Computed values

DFT-LDA predicts that a neutral zirconium vacancy (V_Zr) (site 2 of 2) in hexagonal Mg-Zr-Sn compound MgZr6Sn (P-6m2) (24-atom host supercell, chemical potentials taken from the elemental phases) (remark: doubtful: it includes the strain energy of another functional's geometry) has a ΔE_f of 2.39 eV.
r2SCAN+rVV10 predicts that Cl substituting for S (site 1 of 3) in K2Sn2S5 (C2/c) (1 in 20) has a net magnetic moment of the simulation cell (spin only) of 1 Bohr magnetons and a largest atomic spin magnetic moment of 0.108 Bohr magnetons.
r2SCAN+rVV10 predicts that a neutral strontium vacancy (V_Sr) (site 2 of 2) in orthorhombic Sr3GeSe4 (Pmn2_1) (32-atom host supercell, chemical potentials taken from the elemental phases) (remark: doubtful: it includes the strain energy of another functional's geometry) has a ΔE_f of 6.11 eV.
HISS+SOC gives a sheet of SiTe (Cmc21) (3 layers) a calculated band gap E_g of 1.32 eV. In the lab, bulk SiTe (amorphous) shows an optical gap of 1.24 eV (mobility edge to mobility edge transition, pump-probe reflectivity).
DFT (PBEsol) gives a 2D slab of zirconium titanium selenide (ZrTi2Se6) an average DOS within approximately ±0.4 eV of the Fermi level of 0.251 states/eV per atom.
DFT (PBEsol) gives a (10-10)-oriented surface of trigonal strontium tin selenide (SrSn2Se3) (P-3m1) (film thickness 3.7 Å) an E_surf of 0.46 J/m².
r2SCAN meta-GGA gives Y2Pt4Ga3Si (P-4m2) a unit-cell parameter a of 4.149 Å and a unit-cell edge length c of 10.44 Å.
HSE06 hybrid DFT gives neutral antisite gallium on the aluminum sublattice (Ga_Al) (site 5 of 5) in trigonal GaAl5P2As4 (P3m1) (calculated in a cell of 48 atoms) a calculated largest E_g near the Fermi energy of 2.031 eV and a calculated ε(lowest unoccupied) − ε(highest occupied) of 2.031 eV.
HSE06 hybrid DFT predicts that W (Pm-3n) has an average DOS within approximately ±0.4 eV of the Fermi level of 0.290 states/eV per atom.
DFT-LDA predicts that rhombohedral magnesium vanadium iodide (MgVI4) (R-3m) has a largest atomic spin magnetic moment of 2.562 Bohr magnetons.
r2SCAN meta-GGA gives an antimony atom occupying a mercury lattice site (Sb_Hg) in wurtzite-stannite Cu2HgSiS4 (1 out of 4) a net magnetic moment of the simulation cell (spin only) of 1 Bohr magnetons and a largest atomic spin magnetic moment of 0.309 Bohr magnetons.
r2SCAN meta-GGA gives a hafnium atom occupying a strontium lattice site (Hf_Sr) (9-fold site) in Ruddlesden–Popper Sr3Ti2O7 (x_Hf = 16.7%) (remark: doubtful: the moment doesn't fit the electron count, so bands are partly filled on this k-mesh) a net magnetic moment of the simulation cell (spin only) of 1.875 Bohr magnetons and a largest atomic spin magnetic moment of 0.491 Bohr magnetons.
r2SCAN meta-GGA predicts that Cu10Sn5Te14I (P1) has a unit-cell parameter a of 9.711 Å, a cell parameter along the b axis of 9.768 Å and a unit-cell edge length c of 10.62 Å.
HSE06 hybrid DFT predicts that a neutral Ga vacancy (site 1 of 3) in InGa5P6 (P2) (24-atom cell, from the pure elements) (remark: doubtful: it includes the strain energy of another functional's geometry) has a ΔE_f of 5.22 eV.
r2SCAN+SOC predicts that a (100)-oriented surface of tetragonal Ta-W compound Ta4W (I4/m) (film thickness 7.3 Å) has a work function φ of 4.06 eV.
DFT (PBEsol) gives cubic Mn-Ru-Co-Ga compound MnRuCoGa (F-43m) a bulk modulus B_0 of 231 GPa.
DFT-LDA predicts that a lead atom occupying an antimony lattice site (Pb_Sb) in monoclinic BaAgSbSe3 (P2_1/m) (1 out of 4) has a calculated largest E_g near the Fermi energy of 0.795 eV and a calculated ε(lowest unoccupied) − ε(highest occupied) of 0.000 eV.
HISS gives orthorhombic Mg2SiO4 (Fddd) a calculated min. direct gap of 7.315 eV. Experimentally, Mg2SiO4 (forsterite, Pnma) has a band gap of 8.8 eV.
DFT (PBEsol) predicts that a (10-10)-oriented surface of trigonal calcium lanthanum telluride (CaLa2Te3) (P-3m1) (film thickness 3.9 Å) has an average DOS within approximately ±0.2 eV of the Fermi level of 1.196 states/eV per atom.
SevenNet-l3i5 (machine-learned potential) predicts that a neutral platinum vacancy (Vac_Pt) in tetragonal Zr-V-Pt compound Zr2VPt (P4/mmm) (32-atom host supercell, chemical potentials taken from the elemental phases) has a ΔE_f of 2.32 eV.
HSE12 predicts that the (100) surface of Ti2Ni2CuAl5 (P4/mbm) (8.7 Å film) (remark: doubtful: it includes the strain energy of another functional's geometry) has an E_surf of 2.08 J/m².
SOGGA predicts that a (101)-oriented surface of tetragonal copper zinc chloride (Cu2ZnCl4) (I-42m) (film thickness 4.7 Å) has an ionization potential (IP) of 5.51 eV.
HSE06 hybrid DFT gives a (110)-oriented surface of cubic HfNH (F-43m) (film thickness 8.7 Å) a calculated band gap E_g of 2.55 eV.
DFT-LDA predicts that rhombohedral barium nitride (Ba2N) (R-3m) has an average DOS within approximately ±0.2 eV of the Fermi level of 0.671 states/eV per atom and a ⟨v_F⟩ of 2.735 10⁵ m/s.
PBEsol+DMFT gives a palladium atom occupying an iron lattice site (Pd_Fe) (next to 8 Fe) in cubic iron silicide (Fe3Si) (Fm-3m) (x_Pd = 16.7%) a largest lasting magnetic moment of any d shell in the paramagnetic regime of 1.345 Bohr magnetons and a largest instantaneous d-electron local moment of 2.119 Bohr magnetons.
HSE03 gives a cadmium atom occupying a gallium lattice site (Cd_Ga) in orthorhombic Y-Pd-Ga compound YPdGa2 (Cmcm) (1 out of 16) an average DOS within approximately ±0.4 eV of the Fermi level of 0.386 states/eV per atom.
HSE06 hybrid DFT predicts that a phosphorus atom occupying a sulfur lattice site (P_S) (site 3 of 5) in a sheet of Mo3S5Te (1 out of 15) (remark: doubtful) has an ionization potential (IP) of 5.59 eV.
WC gives an iron atom occupying a vanadium lattice site (Fe_V) in scheelite-type YVO4 (I4_1/a) (1 out of 4) a net magnetic moment of the simulation cell (spin only) of 3.001 Bohr magnetons and a largest atomic spin magnetic moment of 2.081 Bohr magnetons.
HSE06+D3(BJ) predicts that a 2D slab of 1T'-MoTe2 (1 layer thick) has a work function φ of 4.62 eV. When MoTe2 (1T' (monoclinic), P21/m) is measured, the work function is 4.5 eV (film, UPS).
SG4 gives a (010)-oriented surface of monoclinic zirconium iridium phosphide (Zr2IrP) (P2_1/m) (film thickness 5.7 Å) an average DOS within approximately ±0.2 eV of the Fermi level of 0.899 states/eV per atom.
HSEsol gives a (010)-oriented surface of monoclinic lanthanum copper selenide (La6CuSe5) (C2/m) (film thickness 6.4 Å) (remark: doubtful: it includes the strain energy of another functional's geometry) an E_surf of 0.98 J/m².
DFT (PBEsol) predicts that the (010) surface of Ba2SrReO6 (C2/m) (11.9 Å film) has a work function φ of 2.58 eV.